Calculated properties

1. TaMoAs$_{2}$I$_{2}$ (space group Cm), sheet, 2-layer: PBE+D3(BJ) average nearest-neighbour interatomic distance 2.633 Å, thickness t measured between outermost atomic centres 9.918 Å, mean spacing of neighbouring layers 6.376 Å
2. AlInGa2Sb4 (space group Pm): PBEsol+D3(BJ) (remark: doubtful: it includes the strain energy of another functional's geometry) formation energy 0.0 eV atom⁻¹
3. Cu$_{2}$InAlSe$_{4}$ (space group P$\bar{3}$m1), (11$\bar{2}$0) surface, t$_{film}$ = 5.9 Å: DFT-PBE specific surface energy 0.2 J/m²
4. BeCo$_{2}$Si (space group Fm$\bar{3}$m), (110) surface, t$_{film}$ = 3.8 Å: DFT (LDA) work function 5.2 eV
5. FeCu$_{4}$Al$_{5}$ (space group P4/mmm), (101) surface, t$_{film}$ = 11.5 Å: DFT (LDA) (remark: doubtful) work function 4.6 eV
6. Lu$_{2}$YN$_{3}$ (space group Immm), (010) surface, t$_{film}$ = 7.2 Å: DFT-PBE specific surface energy 1.1 J/m²
7. KNaSe (space group Pnma), Cd$_{Na}$, 12.5% Cd-doped: DFT (r2SCAN) calculated maximum gap around the Fermi energy 1.799 eV, calculated ε(lowest unoccupied) − ε(highest occupied) 0.000 eV
8. Ge$_{4}$H, sheet, Cl-terminated in place of the outermost H: MS2 conduction band minimum below the vacuum level 5.8 eV
9. Nb2CN (space group R-3m): PET-OMat-S (machine-learned potential) formation energy -0.8 eV atom⁻¹
10. NaAlAsI (space group Fmmm): DFT-PBE average volume per atom 28 Å³/atom
11. L12 Ni$_{3}$Fe: DFT (LDA) lattice parameter a 3.447 Å, crystal density 9.402 g/cm³, average nearest-neighbour interatomic distance 2.437 Å, minimum interatomic distance 2.437 Å; vs measured: a = 3.54 Å (L1_2)
12. hexagonal CoNiP (space group P$\bar{6}$2m): DFT-PBE formation energy -0.5 eV atom⁻¹
13. Y$_{2}$HfSiO$_{7}$ (space group Cm), (010) surface, t$_{film}$ = 9.2 Å: DFT-PBEsol conduction band minimum below the vacuum level 1.8 eV
14. Na2In3Pb3 (space group Pmmm): PET-OMat-S (machine-learned potential) bulk modulus B 30 GPa
15. Fe4CoNi3Al8 (space group Pm-3m): PET-OMat-S (machine-learned potential) bulk modulus B 173 GPa
16. HgZnSeTe (space group R3m), (11$\bar{2}$0) surface, t$_{film}$ = 6.5 Å: PBE+D3 ionization energy 5.3 eV
17. InGaO3 (space group R3c): r²SCAN+D3(BJ) average volume per atom 11 Å³/atom; vs measured: InGaO3 (P63/mmc): volume 11.42 Å³/atom (diffraction)
18. Pb$_{3}$Sn$_{2}$S$_{5}$ (space group C2/m), S$_{i}^{0}$, 30-atom simulation cell, with respect to the elemental phases: rSCAN (remark: doubtful: it includes the strain energy of another functional's geometry) E$_{f}$ 1.0 eV
19. LiKF2 (space group I-42d): DFT-PBE mean electronic dielectric constant ε$_{∞}$ 1.954, isotropically averaged refractive index n(λ → ∞) 1.398, refractive index difference n$_{e}$ − n$_{o}$ -0.007
20. CdZnO$_{2}$ (space group R3m), Zn$_{i}^{0}$, supercell of 28 atoms: DFT-PBE calculated ε(lowest unoccupied) − ε(highest occupied) 0.000 eV
21. MgZnO$_{2}$ (space group R3m), (11$\bar{2}$0) surface, t$_{film}$ = 8.2 Å: DFT-PBE ionization energy 5.5 eV
22. Mn$_{3}$Pt (space group P6$_{3}$/mmc), (0001) surface, t$_{film}$ = 7.9 Å: DFT (LDA) (remark: doubtful) average nearest-neighbour interatomic distance 2.323 Å, z$_{max}$ − z$_{min}$ of the slab's atomic positions 5.957 Å, minimum interatomic distance 2.247 Å
23. InAlPSb (space group P3m1), Vac$_{Al}^{0}$, supercell of 36 atoms: DFT-PBEsol average outward breathing displacement of the defect's nearest neighbours -0.375 Å, maximum host-atom displacement Δr$_{max}$ 0.410 Å
24. cuprostibite (Cu$_{2}$Sb), (100) surface, t$_{film}$ = 5.9 Å: DFT-PBEsol average nearest-neighbour interatomic distance 2.513 Å, z$_{max}$ − z$_{min}$ of the slab's atomic positions 4.162 Å, minimum interatomic distance 2.464 Å
25. GeSi$_{2}$N$_{4}$ (space group P2$_{1}$/m), (010) surface, t$_{film}$ = 7.4 Å: HSE06@PBE calculated E$_{gap}$ 2.3 eV
26. B2 HfCo (space group Pm-3m), (110) surface, 4.5 Å film: DFT-PBE density of states N(E) averaged over approximately E$_{F}$ ± 0.2 eV 0.810 states/eV per atom, highest spin moment of any atom 0.000 μ_B
27. FeCoB (space group Fmmm), (110) surface, 3.6 Å film: DFT-PBE magnetic moment per atom 1.1 μB per atom
28. ferroelectric LiTaO3 (space group R3c), neutral Li-on-Ta antisite, 40-atom cell, from the pure elements: DFT-PBE E$_{f}$ 13.4 eV
29. ScTaC2 (space group R-3m), neutral Sc vacancy, 28-atom cell, from the pure elements: MACE-MPA-0 (machine-learned potential) E$_{f}$ 6.3 eV
30. NaLiNb$_{2}$O$_{6}$ (space group R3), N$_{O}$ (site 1 of 2), 1-in-24 replacement: PBEsol0 (remark: doubtful) calculated maximum gap around the Fermi energy 3.062 eV
31. CoNiSi4 (space group P4/mmm), (101) surface, 6.2 Å film: DFT-PBE (remark: doubtful: it includes the strain energy of another functional's geometry) specific surface energy 1.2 J/m²
32. Hg$_{2}$AsI (space group R3m): DFT-PBEsol lattice parameter a 4.499 Å, lattice parameter c 22.84 Å, crystal density 7.501 g/cm³, average nearest-neighbour interatomic distance 2.674 Å, minimum interatomic distance 2.531 Å